DFT results

Crystal & Space group & System & Theory & Remark & Result & experiment \\
\hline
As1 Nb1 O10 Ta2 & Amm2 & -1.5% isotropic strain within the (001) plane & PET-OMat-S+D3(BJ) (machine-learned potential) & - & E$_{strained}$ − E$_{unstrained}$ 3.887 meV atom⁻¹; average in-plane normal stress (+ tensile, − compressive) -2.580 GPa & - \\
C1 N1 Ta2 & Cm & - & MACE-MPA-0 (machine-learned potential) & - & volume per atom 11.3 Å³ per atom & - \\
Al4TeSe2S & P3m1 & +1.6% uniaxial strain along [1-100] & LDA & - & average electron effective mass 0.44 m_0 & - \\
Ca1 O3 Ru1 & Pnma & uniaxial [100] strain of +1.6%, laterally clamped & PBEsol & - & magnetization M 0.30 μ_B/atom & - \\
O6 Pb2 Ti1 Zr1 & P4/mmm & - & PBE & doubtful & average electron effective mass 0.26 m_0 & - \\
coesite (SiO2) & C2/c & +2.25% biaxial strain in the (001) plane & HSE06@PBE & - & theoretical minimum direct energy gap 7.607 eV & unstrained SiO2 (P42/mnm): optical gap 8.75 eV (single crystal, 290 K, optical absorption threshold) \\
K2 Nb1 O6 Ta1 & P4/mmm & sheared by +1.2% between the [100] and [001] axes & HSE06@PBE & - & theoretical minimum direct energy gap 3.848 eV & - \\
I1 N1 Zr1 & R$\bar{3}$m & -0.5% isotropic strain within the (0001) plane & PBE+D3(BJ) & - & lattice strain Δd/d$_0$ of the (0001) planes 0.254 % & - \\